First-principles data

[mBJ] PbHfCO (space group P3m1), at 3 GPa (remark: doubtful: so small a gap may close between the k-points): computed energy gap = 0.0 eV
[PBE] Ni2InSb (space group Pmn21), uniaxial [010] strain of +1.5%: d_max from Ni to its first coordination shell = 2.996 angstrom
[LAK] SbFeO3 (space group R3m), uniaxial [1-100] strain of +4.5%: net magnetization = 1.0 μB per atom
[PBE] HfCoP (space group Pnma): maximum local spin moment = 0.000 μB
[PBE0] TlCuO (space group Cmcm), at the lattice parameters of CsCuO: computed energy gap = 2.4 eV
[LDA] indium monosulfide (space group R3m), at the lattice parameters of InSe (remark: without LO-TO splitting): highest-frequency Γ mode without LO–TO splitting = 267 1/cm [expt.: unstrained InS (Pnnm): highest zone-centre phonon = 317.6 cm⁻¹ (single crystal, 300 K, Raman scattering)]
[r2SCAN] Sr2PbSnO6 (space group I4/m): average electron effective mass = 0.29 mₑ
[PBE] Pt5Ga3 (space group Cmmm), at 10 GPa: DOS near EF (about ±0.2 eV) = 0.333 states/eV per atom
[PBEsol] WNbCo6 (space group P4/mmm), +3.6% biaxial strain in the (001) plane: DOS near EF (about ±0.2 eV) = 1.095 states/eV per atom, strain-induced change in total energy = 36.43 meV atom⁻¹, mean in-plane stress σ∥ (positive = tensile) = 13.39 GPa
[PBEsol] aluminum nitride, uniaxially strained by -2.4% along [11-20], zero transverse strain: static k value = 8 [expt.: unstrained AlN (hexagonal, P63mc): static permittivity = 8.9 (at 1 MHz)]
[PET-OMat-S (machine-learned potential)] wurtzite ZnS (space group P63mc): ΔE relative to R3m = 1.88 meV atom⁻¹
[GFN1-xTB (tight binding)] SnSi3Ge4 (space group Pmm2), +2% biaxial strain in the (001) plane, other dimensions held: computed energy gap = 0.3 eV
[GW (G₀W₀@PBE)] cubic LaAlO3 (space group Pm-3m): computed energy gap = 4.6 eV [expt.: LaAlO3 (perovskite, R-3c): band gap = 5.6 eV]
[SCAN] MnTe (space group I-4m2): net magnetization = 0.0 μB per atom
[r2SCAN] wurtzite indium antimonide (space group P63mc), -1% (0001) biaxial strain: lowest optical phonon frequency at Γ (imaginary shown as negative) = 30.82 1/cm
[PET-MAD-S 1.6 (machine-learned potential)] Cd2SeTe (space group R-3m): cell volume per atom = 26 A^3/atom